DFT results

## Pd(BF$_4$)F$_3$ (P2/c)
r2SCAN meta-GGA results
enthalpy of formation: -2.0 eV atom⁻¹

## VF$_3$ (Imma)
r2SCAN meta-GGA results
volume: 14 Å3/atom
experimental value: VF3 (R-3c): volume 12.95 Å³/atom (diffraction)

## LiNi$_3$O$_4$ (I4$_1$22)
HSE06 hybrid DFT results
calculated band gap E$_g$: 0.0 eV

## BiCd$_2$I$_7$ (C2)
r2SCAN+rVV10 results
ρ$_{calc}$: 4.59 g/cm^3
energy relative to competing phases: 76 meV atom⁻¹
cohesive energy: 2.09 eV atom⁻¹